orthorhombic antiperovskite Ca3SiO (Pnma)
functional: HSE06
theoretical minimum direct energy gap: 0.62 eV
theoretical density: 2.62 g/cm³
energy relative to the most stable decomposition products: -17 meV per atom
experiment: band gap = 0.87 eV (powder, diffuse reflectance)

RbY2H6 (I4/mmm)
functional: phonons alone in r2SCAN, at 300 K
mean free path of conduction electrons at 300 K with the r2SCAN meta-GGA: 8.0 nm

NaAuSe (Cmcm)
functional: r2SCAN+rVV10
lowest optical phonon frequency at Γ: 22 cm^-1
wavenumber of the highest vibrational mode at the Brillouin zone center with TO–LO splitting: 246 cm^-1

NbSCl2 (C2)
functional: r2SCAN, static, by perturbation theory
powder-averaged static SHG coefficient: 19.76 pm/V
largest static nonlinear optical coefficient d for parallel polarisations: 47.88 pm/V

Nb3Os (P4/mmm)
functional: r2SCAN
line resistivity at 8 nm linewidth and 300 K (square cross-section, r2SCAN): 18.4 micro-ohm cm

KAgTe2 (P4/mbm)
functional: r2SCAN+rVV10
atomic volume: 32.8 Å3/atom

BaSe2 (C2/c)
functional: r2SCAN+rVV10
net spin moment: 0.00 μB/atom

Ir2PtBe4 (I4/mmm)
functional: r2SCAN+rVV10
net spin moment: 0.00 μB/atom

CaMgTi2O6 (R3)
functional: PBE0
atomic volume: 10.8 Å3/atom

Ba3RhN3 (Cmcm)
functional: PBEsol
ΔH_f: -0.50 eV atom⁻¹

ThBeSi (I41md)
functional: r2SCAN+rVV10
net spin moment: 0.00 μB/atom

LiGa (Fd-3m)
functional: r2SCAN
net spin moment: 0.00 μB/atom

Cu3In7Sn2S16 (Pmm2)
functional: r2SCAN
net spin moment: 0.00 μB/atom

Ca5InSb2 (I4/mcm)
functional: r2SCAN+rVV10
theoretical density: 3.88 g/cm³
energy of cohesion: 3.34 eV atom⁻¹
density of states at the Fermi level: 0.272 per eV per atom

beta-PbTeO3
functional: r2SCAN
theoretical minimum direct energy gap: 3.28 eV

Tl3AsO4 (P63)
functional: r2SCAN
theoretical electronic band gap: 2.88 eV

Pb2Pd5Se6 (R-3m)
functional: r2SCAN
atomic volume: 21.6 Å3/atom

Ac3TiBi5 (P63/mcm)
functional: PBEsol, at 300 K with vibrations
atomic volume at 300 K with phonon contributions (PBEsol): 31.42 Å3/atom

Ti3GaB2 (R3m)
functional: PBEsol
electrical resistivity of a square nanowire 8 nm wide at 300 K: 55.1 micro-ohm cm

SrCaSn (Pnma), temperature: 600, doping: 18
functional: r2SCAN with spin-orbit coupling
conductivity effective mass m_c* at an electron concentration of 10¹⁸ cm⁻³ and 600 K: 0.31 m_e
power factor S²σ at optimal electron doping at 600 K for a relaxation time of 10 fs: 24.5 μW/(cm K²)
maximum n-type power factor along the best axis at 600 K (τ = 10 fs): 31.2 μW/(cm K²)
hole conductivity effective mass at p = 10¹⁸ cm⁻³ and 600 K: 0.83 m_e
power factor S²σ at optimal hole doping at 600 K for a relaxation time of 10 fs: 11.3 μW/(cm K²)
maximum p-type power factor along the best axis at 600 K (τ = 10 fs): 26.4 μW/(cm K²)

Zn2Si2As3P (Fmm2)
functional: r2SCAN+D4
net spin moment: 0.00 μB/atom

CaBiBr2 (R-3m)
functional: rev-vdW-DF2
energy relative to the most stable decomposition products: 38 meV per atom

(H3O)PbI3 (R3)
functional: PBE
ΔH_f: -0.65 eV atom⁻¹

TlPb3 (Pm-3m)
functional: PBEsol
electron-phonon-coupling-weighted log-average phonon energy: 5.3 meV
λ_L (clean limit): 34 nm
ξ_clean: 185 nm
relative width of the superconducting gap distribution on the Fermi surface: 32 %
product λ⟨ω²⟩ of EPC constant and mean square phonon frequency: 40 meV²

Ho3SbO3 (C2/m), pH: 7
functional: a Pourbaix diagram (r2SCAN, with tabulated energies of ions and oxides)
thermodynamic driving force for aqueous decomposition at pH 7 and a potential of 1.23 V: 1.89 eV atom⁻¹
mole fraction of constituent elements other than O and H leached or evolved as gas at 1.23 V, pH 7: 50 %
V(O-containing solid products)/V(parent) at pH 7, E = 1.23 V: 0.6

SrCaZr2O6 (P21/m)
functional: r2SCAN, of the electrons alone, at long wavelengths
refractive index: 2.064
linear birefringence: 0.020

Ca3AsP (R-3)
functional: r2SCAN+rVV10
atomic volume: 29.7 Å3/atom

CsK2Ag3As2 (R-3m), temperature: 600, bands: hse06, doping: 20
functional: Boltzmann transport at a constant relaxation time (r2SCAN's bands fitted to HSE06's, with spin-orbit coupling)
S (p-type, 10²⁰ cm⁻³, 600 K, constant τ): 229 μV/K
p-type conductivity mass at 600 K and a doping level of 10²⁰ cm⁻³: 0.87 m_e
Fermi surface complexity factor at 600 K for a hole concentration of 10²⁰ cm⁻³: 1.9
power factor S²σ at optimal hole doping at 600 K for a relaxation time of 10 fs: 37.1 μW/(cm K²)
maximum p-type power factor along the best axis at 600 K (τ = 10 fs): 63.3 μW/(cm K²)
thermoelectric power factor (PF) anisotropy ratio, best/worst axis, with hole doping optimised for the best axis (T = 600 K): 2.4

spinel CuRh2S4 (Fd-3m)
functional: r2SCAN
atomic volume: 16.8 Å3/atom
experiment: volume = 16.76 Å³/atom (diffraction)

NaCaPt2P2 (P-6m2), wavelength: 633, thickness: 10
functional: PBEsol
minimum principal-axis plasma energy ħω_p,min: 2.71 eV
reflectance (633 nm): 58 %
−ε_1/ε_2 at 633 nm: 1.04
perceptual lightness L*: 81
a* (+ red, − green): -5
b* (yellowness/blueness): 7

Tc2BH (P-3m1)
functional: r2SCAN
ΔH_f: 0.01 eV atom⁻¹

Zr2CN (P4/mmm)
functional: PBEsol
electrical resistivity of a square nanowire 8 nm wide at 300 K: 18.9 micro-ohm cm